Computed values

WC gives In3NAs2 in Imm2 (under biaxial strain of +2% in the (001) plane) a volume of 24.0 Å³/atom.
Experimentally, IrMn (P4/mmm) has a volume of 13.53 Å³/atom (diffraction). MACE-MPA-0 (machine-learned potential) predicts that IrMn in P4/mmm has a volume of 13.7 Å³/atom.
r²SCAN+rVV10 predicts that BaPbHf2O6 in P4/mmm has a volume of 14.2 Å³/atom.
When ZnCl2 (P21/c) is measured, the volume is 25.33 Å³/atom (diffraction). r²SCAN+D3(BJ)-ATM gives ZnCl2 in R-3m a volume of 21.2 Å³/atom.
MEAM (force field) predicts that Fe7Co5Ni2 in Cmmm has a volume of 11.6 Å³/atom.
DFT-LDA predicts that HfSSe in P3m1 has a volume of 21.9 Å³/atom.
PET-OMAD-S (machine-learned potential) gives ordered In0.5Ga0.5Se0.75Te0.125S0.125 in Amm2 (under uniaxial strain of +2% in the [010] direction) a volume of 25.1 Å³/atom.
When NaNbO3 (Pbcm) is measured, the volume is 11.88 Å³/atom (diffraction). PET-MAD-S 1.6 (machine-learned potential) gives NaNbO3 in Amm2 a volume of 12.4 Å³/atom.
GFN1-xTB (tight binding) gives Ti2CN in P4/mmm (2 GPa) a volume of 9.5 Å³/atom.
r²SCAN+SOC gives ordered Ti0.5Zr0.5N in P-6m2 a volume of 10.8 Å³/atom.
MACE-MPA-0 (machine-learned potential) gives CoNi3GeSi3 in Pm (under biaxial strain of +1% in the (010) plane) a volume of 12.4 Å³/atom.
GGA-PBEsol predicts that ordered Cd0.5Hg0.5Te in Cm (Cm configuration, 56% heteroatomic pairs) has a volume of 34.3 Å³/atom.
GGA-PBEsol gives Zr3Ti4N7 in C2/m (+0.8% uniaxial strain along [001]) a volume of 10.5 Å³/atom.
GGA-PBEsol predicts that B2 TiZn has a volume of 14.9 Å³/atom.
GGA-PBEsol predicts that LaYAl2O6 in P4/mmm has a volume of 10.3 Å³/atom.
GGA-PBEsol gives Hf2WMo2C5 in R-3m a volume of 10.9 Å³/atom.
MACE-MPA-0 (machine-learned potential) gives MgIn2HfO6 in P-6m2 a volume of 13.1 Å³/atom.
RPBE gives InAl11 in Amm2 a volume of 17.5 Å³/atom.
GGA-PBEsol predicts that PbMgZr2O6 in R3m has a volume of 14.4 Å³/atom.
In experiments on unstrained RbZn4As3 (P4/mmm), the volume is 22.52 Å³/atom (200 K, diffraction). GGA-PBE predicts that RbZn4As3 in P4/mmm (under biaxial strain of -1.5% in the (001) plane) has a volume of 22.9 Å³/atom.
In experiments on unstrained AgNO2 (Imm2), the volume is 14.10 Å³/atom (diffraction). PET-MAD-S 1.6+D3(BJ) (machine-learned potential) predicts that AgNO2 in Imm2 (under uniaxial strain of -1.2% in the [100] direction) has a volume of 12.9 Å³/atom.
GGA-PBEsol gives Fe3Co4PtPd4 in Pmm2 (-2.25% biaxial strain in the (010) plane) a volume of 12.3 Å³/atom.
Experiment gives LiGaO2 (Pna21) a volume of 10.75 Å³/atom (diffraction). GGA-PBEsol gives LiGaO2 in Cmmm a volume of 11.4 Å³/atom.
r²SCAN+D3(BJ) gives ordered W0.5Mo0.5SSe in Pm (under biaxial strain of +1% in the (001) plane) a volume of 19.5 Å³/atom.